Sn₂CdZn₃O₈ [Pm, No. 6], -2.4% uniaxial strain along [001] by PET-OMAD-S+D3(BJ) (machine-learned potential) → volume 11.6 Å³/atom
Zn₂STe [P3m1, No. 156] by Stillinger-Weber (force field) → volume 24.1 Å³/atom
AuPt [P4/mmm, No. 123], -0.5% biaxial strain in the (110) plane by PBE → volume 16.8 Å³/atom
WMgSrBaO₆ [F4̄3m, No. 216] by PBE → volume 13.3 Å³/atom
SnSrCSe [R3m, No. 160], at 2 GPa by r²SCAN → volume 27.4 Å³/atom
LiCuF2 [P4/mmm] by PBEsol (remark: doubtful: it relaxed to a cell whose proportions differ from the given one's by over 8%) → volume 10.3 Å³/atom
wurtzite MgTe [P63mc] by PBE → volume 34.5 Å³/atom [observed: volume 32.42 Å³/atom (diffraction)]
A15 Mo3Ga [Pm-3n], -1.5% uniaxial strain along [001] by r²SCAN → volume 15.0 Å³/atom [observed: unstrained Mo3Ga (Pm-3n): volume 15.05 Å³/atom (45 K, diffraction)]